Calculated properties

[rev-vdW-DF2] MoSi₂ (moly disilicide), (001)-oriented slab, about 8 Å thick: density of states within about 0.2 eV of the Fermi level = 0.519 states/eV per atom
[rSCAN] CdZnSe₂ (space group R3m), (112̄0) slab, 6.3 Å film: electron affinity = 4.01 eV
[DFT-PBEsol] Ir2SbAsS2 (space group P21), (001) surface, 11.8 Å film: electron affinity = 4.60 eV
[PW91] Al₂GaP₂As (space group P3m1), (112̄0) slab, 5.9 Å film: electron affinity = 5.09 eV
[DFT-PBEsol] CaCd₂C₃N₆ (space group C2/m): volume = 13.5 Å³ per atom
[MACE-MPA-0 (machine-learned potential)] Hf₂Ta₃C₅ (space group I4/mmm) (remark: without LO-TO splitting): highest zone-center phonon = 618 cm⁻¹
[DFT-r2SCAN] BaSnS₂ (space group P2₁/c), (010) slab, 12.5 Å film: mean distance to the nearest neighbour = 2.693 Å, distance between the film's outermost nuclei = 9.224 Å, shortest distance between two atoms = 2.515 Å
[DFT-PBEsol] MnP-type iridium monosilicide, (001) slab, 6.3 Å film: work function = 4.96 eV; vs experiment: IrSi (Pnma): work function 5.08 eV (photoemission in UHV)